DFT results

Task: estimate the DFT-PBE result for monoclinic Fe7Ni in C2/m.
Answer: density of states within about 0.2 eV of the Fermi energy 0.891 states/eV per atom, spin polarization near the Fermi level -1.71 % and largest on-site spin moment 2.534 Bohr magnetons

Q: What does DFT-PBE give for hexagonal La2In in P6_3/mmc (+1% isotropic strain within the (0001) plane)?
A: The density of states within about 0.2 eV of the Fermi energy is 1.632 states/eV per atom.

Task: estimate the PW91 result for a 2D sheet of NbMoS4 (ΔL/L0 = +3% along the in-plane direction orthogonal to a shortest lattice vector, other dimensions clamped).
Answer: density of states within about 0.2 eV of the Fermi energy 0.478 states/eV per atom, strain energy per atom 9.290 meV per atom and uniaxial stress (tension positive) 3.223 N/m

Q: What does rev-vdW-DF2 give for hexagonal protactinium nitride in P6_3/mmc?
A: The density of states within about 0.2 eV of the Fermi energy is 1.074 states/eV per atom and the energy relative to the rock-salt phase is 500.7 meV per atom.

Task: estimate the DFT-PBEsol result for orthorhombic TiVGe4 in F222.
Answer: density of states within about 0.2 eV of the Fermi energy 0.418 states/eV per atom

Task: estimate the vdW-DF-C09 result for AgCuNiSn in Pmm2 (-1.5% uniaxial strain along [001]).
Answer: density of states within about 0.2 eV of the Fermi energy 0.452 states/eV per atom

Task: estimate the DFT (LDA) result for 1T-PtSe2 in P-3m1.
Answer: density of states within about 0.2 eV of the Fermi energy 0.250 states/eV per atom and mean magnitude of the group velocity on the Fermi surface 4.941 10⁵ m/s

Task: estimate the PBE+D3(BJ) result for InSbTe3 in R3m (+1% uniaxial strain along [11-20]) (remark: doubtful).
Answer: density of states within about 0.2 eV of the Fermi energy 0.170 states/eV per atom

Q: What does SCAN give for cubic Cs3Sr in Pm-3m?
A: The density of states within about 0.2 eV of the Fermi energy is 1.244 states/eV per atom and the mean magnitude of the group velocity on the Fermi surface is 3.353 10⁵ m/s.

Q: What does revTPSS give for tetragonal SrCu2Sb2 in P4/nmm (-1% isotropic strain within the (001) plane)?
A: The density of states within about 0.2 eV of the Fermi energy is 0.286 states/eV per atom.

Q: What does DFT-PBE give for Si2CGe in P-4m2?
A: The density of states within about 0.2 eV of the Fermi energy is 0.207 states/eV per atom.

Task: estimate the r²SCAN+rVV10 result for tetragonal distrontium rhodate in I4/mmm (at 6 GPa).
Answer: density of states within about 0.2 eV of the Fermi energy 0.292 states/eV per atom, spin polarization near the Fermi level -85.81 % and largest on-site spin moment 0.713 Bohr magnetons

Q: What does DFT-PBE give for ZnPbPAs in R3m (on the lattice of ZnSnPAs)?
A: The density of states within about 0.2 eV of the Fermi energy is 0.158 states/eV per atom and the mean magnitude of the group velocity on the Fermi surface is 4.885 10⁵ m/s.

Task: estimate the DFT-PBE result for SrRuO3 in I4/mcm (+3% uniaxial strain along [001], other dimensions held).
Answer: density of states within about 0.2 eV of the Fermi energy 0.426 states/eV per atom, spin polarization near the Fermi level -37.67 %, largest on-site spin moment 1.387 Bohr magnetons, strain energy per atom 8.601 meV per atom and uniaxial stress σ (positive in tension) 7.123 GPa
Experimentally, unstrained SrRuO3 (Pnma) has an ordered moment of 1.4 μB (for Ru, neutron powder diffraction).

Task: estimate the DFT (LDA) result for tetragonal WFeCo3Cu3 in P-4m2.
Answer: density of states within about 0.2 eV of the Fermi energy 0.958 states/eV per atom, spin polarization near the Fermi level -46.44 % and largest on-site spin moment 2.671 Bohr magnetons

Task: estimate the PW91 result for tetragonal AgNaO in P4/mmm (at 2.5 GPa) (remark: doubtful).
Answer: density of states within about 0.2 eV of the Fermi energy 0.121 states/eV per atom

Q: What does optB88-vdW give for CuSnO2 in P4mm (remark: doubtful: it relaxed to a cell whose proportions differ from the given one's by over 8%)?
A: The density of states within about 0.2 eV of the Fermi energy is 0.459 states/eV per atom and the mean magnitude of the group velocity on the Fermi surface is 3.171 10⁵ m/s.

Q: What does DFT-PBE give for trigonal TaSiC2 in P3m1 (+1.5% isotropic strain within the (0001) plane)?
A: The density of states within about 0.2 eV of the Fermi energy is 0.198 states/eV per atom, the strain energy per atom is 6.693 meV per atom and the average in-plane stress (tensile positive) is 5.754 GPa.

Task: estimate the rev-vdW-DF2 result for hexagonal MoReTe4 in P-6m2 (at 8 GPa).
Answer: density of states within about 0.2 eV of the Fermi energy 0.580 states/eV per atom

Task: estimate the DFT (LDA) result for hexagonal Zr6NiTe2 in P-62m (+3.6% isotropic strain within the (0001) plane).
Answer: density of states within about 0.2 eV of the Fermi energy 0.740 states/eV per atom

Task: estimate the DFT (LDA) result for trigonal Sr2In2AlPb in P3m1 (+3.6% uniaxial deformation along [1-100], cell otherwise fixed).
Answer: density of states within about 0.2 eV of the Fermi energy 0.492 states/eV per atom, strain energy per atom 8.115 meV per atom and uniaxial stress σ (positive in tension) 2.294 GPa

Task: estimate the r²SCAN+rVV10 result for hexagonal HfMoN2 in P-6m2.
Answer: density of states within about 0.2 eV of the Fermi energy 0.245 states/eV per atom and mean magnitude of the group velocity on the Fermi surface 2.319 10⁵ m/s

Q: What does rev-vdW-DF2 give for Li3Ga in Fm-3m (-0.5% uniaxial strain along [111])?
A: The density of states within about 0.2 eV of the Fermi energy is 0.400 states/eV per atom and the mean magnitude of the group velocity on the Fermi surface is 8.058 10⁵ m/s.

Task: estimate the DFT-PBEsol result for trigonal Hf2MoN3 in P-3m1.
Answer: density of states within about 0.2 eV of the Fermi energy 0.438 states/eV per atom